Calculated properties

ordered Ba₁.₅Sr₀.₅ZnPSb [Pm] / HSE12s / calculated minimum vertical band gap: 1.077 eV / hole effective mass (harmonic mean over directions): 0.223 mₑ
ordered Hg₀.₂₅Cd₀.₇₅S₀.₅Se₀.₅ [Pmm2], fixed HgMg₃S₂Se₂ cell / PBEsol / calculated minimum vertical band gap: 0.379 eV
Rb₂SiH₆ [Fm-3m], fixed Cs₂SiH₆ cell / HSE06 / calculated minimum vertical band gap: 3.189 eV
zircon lutetium orthovanadate / HSE06 / calculated minimum vertical band gap: 4.589 eV [measured: band gap = 3.8 eV (single crystal)]
InGa3N4 [P-43m], -1% uniaxial strain along [110] / r²SCAN / calculated minimum vertical band gap: 1.325 eV [measured: InGa3N4 (alloy, P63mc): band gap = 2.55 eV (film, 105 nm, 295 K, optical transmission)]
ordered Cd₀.₂₅Hg₀.₅Zn₀.₂₅S [P3m1], fixed MgHg₂ZnS₄ cell / LDA (remark: doubtful: the gap is so narrow that the bands may be crossed or inverted) / calculated minimum vertical band gap: 0.057 eV
Ga₂In₂BN₅ [R3m] / r²SCAN / calculated minimum vertical band gap: 0.722 eV
Al₃Ga₃TeSe₂S₃ [P31m], (0001) biaxial strain, ε = +2% / DSH+SOC / calculated minimum vertical band gap: 2.310 eV
CuPt-ordered Ga₀.₅Al₀.₅As / revM06 / calculated minimum vertical band gap: 3.180 eV
In3Al2P3As2 [R3m], at 1.5 GPa / LDA / calculated minimum vertical band gap: 0.770 eV
ordered LiIn₀.₅Al₀.₅Se₀.₅S₁.₅ [P1] / DD-PBE0 / calculated minimum vertical band gap: 4.239 eV
Mg₂RaSeS₂ [Immm] / LDA / calculated minimum vertical band gap: 2.105 eV
CsSiS₃ [P-1], fixed CsSiSe₃ cell / r2SCAN-L / calculated minimum vertical band gap: 2.509 eV
SrPdF6 [Fm-3m] / PBEsol / calculated minimum vertical band gap: 2.140 eV
ordered Ga₀.₅Al₀.₅Se₀.₅S₀.₅ [P3m1] / evGW0@r2SCAN / calculated minimum vertical band gap: 3.263 eV
ZrSnPtS₆ (zirconium tin platinum sulfide) [Cm], fixed ZrSnPtSe₆ cell / LDA / calculated minimum vertical band gap: 1.187 eV
ordered Cs₁.₅Rb₀.₅S [P-4m2] / HSE06 / calculated minimum vertical band gap: 2.858 eV
Ca₂HgF₆ (calcium mercury fluoride) [Immm] / AM05 / calculated minimum vertical band gap: 3.096 eV
SbGa₂Al₃As₆ [P3m1] / HSE06 / calculated minimum vertical band gap: 0.879 eV
ScSeF [C2/m], fixed InSeF cell / rSCAN / calculated minimum vertical band gap: 2.679 eV
orthorhombic barium disilicide [Pnma] / evGW@r2SCAN / calculated minimum vertical band gap: 1.656 eV [measured: BaSi2 (Pnma): smallest direct gap = 1.39 eV (film, 500 nm, 295 K, direct absorption edge from photocurrent spectrum)]
LaY₃Pd₄O₁₀ (lanthanum yttrium palladium oxide) [Pm], (001) biaxial strain, ε = +2.4% / HSE06 / calculated minimum vertical band gap: 2.766 eV
MgBi₂Te₄ (magnesium bismuth telluride) [R-3m], sheared by +2.4% between the [0001] and [1-100] axes / LDA / calculated minimum vertical band gap: 0.389 eV
NbSrNO₂ [I4cm], uniaxially strained by +0.5% along [110] / EV93 / calculated minimum vertical band gap: 1.709 eV [measured: unstrained NbSrNO2 (perovskite, I4/mcm): band gap = 1.8 eV (powder, UV-vis diffuse reflectance spectroscopy)]
Zn₃Ga₂Se₆ (zinc gallium selenide) [R3], under uniaxial strain of +2% in the [0001] direction, other dimensions fixed / DD-r2SCANH / calculated minimum vertical band gap: 2.584 eV
ordered Ga₀.₅Al₀.₅BN₂ [R3m], (0001) biaxial strain, ε = +2% / HSE06 / calculated minimum vertical band gap: 5.016 eV
LiRbGeF₆ [P312] / PBEsol+D3(BJ) / calculated minimum vertical band gap: 5.966 eV
ordered ZnSe₀.₄Te₀.₆ [I-4m2] / DD-PBE0+SOC / calculated minimum vertical band gap: 1.643 eV
NaYSSe [Cmmm] / DD-r2SCANH / calculated minimum vertical band gap: 3.153 eV
ordered Sn₀.₆Si₀.₃Ge₀.₁ [R3m], at a pressure of 3 GPa / PBE0 / calculated minimum vertical band gap: 0.905 eV
PbMg4Te3Se2 [C2/m] / HSE06 / calculated minimum vertical band gap: 1.798 eV
Ag₂CdZrS₄ (silver cadmium zirconium sulfide) [I-42m], (100) biaxial strain, ε = -1% / PBEsol / calculated minimum vertical band gap: 1.375 eV